Simulation summary

SmAsS in Pnma, No. 62 | the Hubbard-I limit (on PBEsol, with multiplets scaled to measurement) | unoccupied 4f level position (EF = 0) 2.15 eV | Hubbard-I lanthanide valency 3